Simulation summary

DFT-r2SCAN predicts that EuAg2 [Imma, #74] has a free-carrier plasma energy without interband screening of 3.98 eV, a minimum unscreened plasma energy over polarizations of 3.65 eV, a lowest plasmon energy of 8.33 eV, a LSPR quality factor −ε′/ε″ (λ = 633 nm) of 0.64, an opaque-surface solar absorptance α_sol of 36 % and a visible transmittance T_vis at a film thickness of 10 nm of 35 %.
DFT-r2SCAN predicts that Ag2AuGe [C2/c, #15] has a free-carrier plasma energy without interband screening of 6.85 eV, a minimum unscreened plasma energy over polarizations of 5.69 eV, a lowest plasmon energy of 10.85 eV, a LSPR quality factor −ε′/ε″ (λ = 633 nm) of 1.0, an opaque-surface solar absorptance α_sol of 25 % and a visible transmittance T_vis at a film thickness of 10 nm of 27 %.
DFT-r2SCAN gives ErIr2Si2 [I4/mmm] a free-carrier plasma energy without interband screening of 4.54 eV, a minimum unscreened plasma energy over polarizations of 3.94 eV, a lowest plasmon energy of 18.51 eV, an opaque-surface solar absorptance α_sol of 47 %, a visible transmittance T_vis at a film thickness of 10 nm of 32 % and a hyperbolic bandwidth of 0.00 eV.
DFT-r2SCAN gives Li2Pr2Ge3 [Cmcm, #63] a free-carrier plasma energy without interband screening of 2.00 eV, a minimum unscreened plasma energy over polarizations of 1.43 eV, a lowest plasmon energy of 14.35 eV, an opaque-surface solar absorptance α_sol of 52 %, a visible transmittance T_vis at a film thickness of 10 nm of 24 % and a hyperbolic bandwidth of 0.00 eV.
DFT-r2SCAN predicts that HfWSi [Pnma, #62] has a free-carrier plasma energy without interband screening of 3.33 eV, a minimum unscreened plasma energy over polarizations of 2.83 eV, a lowest plasmon energy of 21.53 eV, an opaque-surface solar absorptance α_sol of 45 %, a visible transmittance T_vis at a film thickness of 10 nm of 22 % and a hyperbolic bandwidth of 0.00 eV.
DFT-r2SCAN gives HoNiSn [Pnma] a free-carrier plasma energy without interband screening of 3.58 eV, a minimum unscreened plasma energy over polarizations of 3.20 eV, a lowest plasmon energy of 14.82 eV, an opaque-surface solar absorptance α_sol of 50 %, a visible transmittance T_vis at a film thickness of 10 nm of 33 % and a hyperbolic bandwidth of 0.00 eV.
DFT-r2SCAN predicts that Nb3VMo4 [Pmmm, #47] has a free-carrier plasma energy without interband screening of 7.61 eV, a minimum unscreened plasma energy over polarizations of 6.86 eV, a lowest plasmon energy of 11.14 eV, a LSPR quality factor −ε′/ε″ (λ = 633 nm) of 0.10, an opaque-surface solar absorptance α_sol of 32 % and a visible transmittance T_vis at a film thickness of 10 nm of 17 %.
DFT-r2SCAN predicts that Ba3Zn4Ge4 [Immm, #71] has a free-carrier plasma energy without interband screening of 2.36 eV, a minimum unscreened plasma energy over polarizations of 1.04 eV, a lowest plasmon energy of 11.43 eV, an opaque-surface solar absorptance α_sol of 53 %, a visible transmittance T_vis at a film thickness of 10 nm of 23 % and a hyperbolic bandwidth of 0.14 eV.
DFT-r2SCAN gives La10Ga3Bi3 [P-62m, #189] a free-carrier plasma energy without interband screening of 1.60 eV, a minimum unscreened plasma energy over polarizations of 1.19 eV, a lowest plasmon energy of 12.03 eV, an opaque-surface solar absorptance α_sol of 49 %, a visible transmittance T_vis at a film thickness of 10 nm of 31 % and a hyperbolic bandwidth of 0.00 eV.
DFT-r2SCAN gives Ti3Ni4Zn [R-3m, #166] a free-carrier plasma energy without interband screening of 3.36 eV, a minimum unscreened plasma energy over polarizations of 3.13 eV, a lowest plasmon energy of 14.91 eV, an opaque-surface solar absorptance α_sol of 45 %, a visible transmittance T_vis at a film thickness of 10 nm of 26 % and a hyperbolic bandwidth of 0.00 eV.
DFT-r2SCAN predicts that Nb6C5O [C2/m] has a free-carrier plasma energy without interband screening of 4.47 eV, a minimum unscreened plasma energy over polarizations of 3.83 eV, a lowest plasmon energy of 22.93 eV, a LSPR quality factor −ε′/ε″ (λ = 633 nm) of 0.50, an opaque-surface solar absorptance α_sol of 37 % and a visible transmittance T_vis at a film thickness of 10 nm of 29 %.
DFT-r2SCAN predicts that YMgGa2 [P4/mmm, #123] has a free-carrier plasma energy without interband screening of 5.51 eV, a minimum unscreened plasma energy over polarizations of 5.44 eV, a lowest plasmon energy of 13.83 eV, a LSPR quality factor −ε′/ε″ (λ = 633 nm) of 0.28, an opaque-surface solar absorptance α_sol of 35 % and a visible transmittance T_vis at a film thickness of 10 nm of 14 %.
DFT-r2SCAN gives CuAu2Zn8 [C2/m] a free-carrier plasma energy without interband screening of 7.60 eV, a minimum unscreened plasma energy over polarizations of 6.63 eV, a lowest plasmon energy of 11.92 eV, a LSPR quality factor −ε′/ε″ (λ = 633 nm) of 1.3, an opaque-surface solar absorptance α_sol of 22 % and a visible transmittance T_vis at a film thickness of 10 nm of 27 %.
DFT-r2SCAN predicts that ZnIn6Sn2 [C2/m, #12] has a free-carrier plasma energy without interband screening of 7.47 eV, a minimum unscreened plasma energy over polarizations of 6.68 eV, a lowest plasmon energy of 11.52 eV, a LSPR quality factor −ε′/ε″ (λ = 633 nm) of 2.3, an opaque-surface solar absorptance α_sol of 11 % and a visible transmittance T_vis at a film thickness of 10 nm of 13 %.
DFT-r2SCAN gives MgNbPtCu [F-43m, #216] a free-carrier plasma energy without interband screening of 1.53 eV, a lowest plasmon energy of 13.91 eV, a LSPR quality factor −ε′/ε″ (λ = 633 nm) of 0.25, an opaque-surface solar absorptance α_sol of 41 %, a visible transmittance T_vis at a film thickness of 10 nm of 26 % and an interband ε_2 averaged over 800–2500 nm of 43.
DFT-r2SCAN gives Y2Pt8B [Amm2] a free-carrier plasma energy without interband screening of 3.86 eV, a minimum unscreened plasma energy over polarizations of 2.87 eV, a lowest plasmon energy of 13.14 eV, a LSPR quality factor −ε′/ε″ (λ = 633 nm) of 0.33, an opaque-surface solar absorptance α_sol of 36 % and a visible transmittance T_vis at a film thickness of 10 nm of 20 %.
DFT-r2SCAN gives MgWFe4 [F-43m] a free-carrier plasma energy without interband screening of 3.19 eV, a lowest plasmon energy of 19.73 eV, an opaque-surface solar absorptance α_sol of 39 %, a visible transmittance T_vis at a film thickness of 10 nm of 15 % and an interband ε_2 averaged over 800–2500 nm of 46.
DFT-r2SCAN predicts that Ba2Pd4Ge3As [P-4m2] has a free-carrier plasma energy without interband screening of 3.90 eV, a minimum unscreened plasma energy over polarizations of 2.34 eV, a lowest plasmon energy of 12.32 eV, a LSPR quality factor −ε′/ε″ (λ = 633 nm) of 0.69, an opaque-surface solar absorptance α_sol of 39 % and a visible transmittance T_vis at a film thickness of 10 nm of 43 %.
DFT-r2SCAN predicts that MgRh3 [I4/mmm] has a free-carrier plasma energy without interband screening of 4.63 eV, a minimum unscreened plasma energy over polarizations of 3.80 eV, a lowest plasmon energy of 8.34 eV, a LSPR quality factor −ε′/ε″ (λ = 633 nm) of 0.42, an opaque-surface solar absorptance α_sol of 30 % and a visible transmittance T_vis at a film thickness of 10 nm of 14 %.
DFT-r2SCAN gives TbNiSi2 [Cmcm, #63] a free-carrier plasma energy without interband screening of 4.82 eV, a minimum unscreened plasma energy over polarizations of 3.91 eV, a lowest plasmon energy of 17.10 eV, an opaque-surface solar absorptance α_sol of 46 %, a visible transmittance T_vis at a film thickness of 10 nm of 27 % and a hyperbolic bandwidth of 0.00 eV.
DFT-r2SCAN gives Ag4BiSb [F-43m, #216] a free-carrier plasma energy without interband screening of 5.72 eV, a lowest plasmon energy of 11.75 eV, a LSPR quality factor −ε′/ε″ (λ = 633 nm) of 0.57, an opaque-surface solar absorptance α_sol of 32 %, a visible transmittance T_vis at a film thickness of 10 nm of 20 % and an interband ε_2 averaged over 800–2500 nm of 40.
DFT-r2SCAN predicts that Ca4IrGa3 [Pmm2, #25] has a free-carrier plasma energy without interband screening of 3.43 eV, a minimum unscreened plasma energy over polarizations of 2.24 eV, a lowest plasmon energy of 11.30 eV, a LSPR quality factor −ε′/ε″ (λ = 633 nm) of 0.16, an opaque-surface solar absorptance α_sol of 44 % and a visible transmittance T_vis at a film thickness of 10 nm of 35 %.
DFT-r2SCAN predicts that rhodium silicide (RhSi) [Pnma, #62] has a free-carrier plasma energy without interband screening of 2.52 eV, a minimum unscreened plasma energy over polarizations of 1.22 eV, an opaque-surface solar absorptance α_sol of 56 %, a visible transmittance T_vis at a film thickness of 10 nm of 26 % and an interband ε_2 averaged over 800–2500 nm of 9.4. Experimentally, RhSi (P213) has a plasma energy of 1.39 eV (Drude fit to the optical conductivity from reflectivity).
DFT-r2SCAN predicts that MnAl5 [P-62m, #189] has a free-carrier plasma energy without interband screening of 4.11 eV, a lowest plasmon energy of 16.95 eV, a LSPR quality factor −ε′/ε″ (λ = 633 nm) of 0.37, an opaque-surface solar absorptance α_sol of 29 %, a visible transmittance T_vis at a film thickness of 10 nm of 9 % and an interband ε_2 averaged over 800–2500 nm of 70.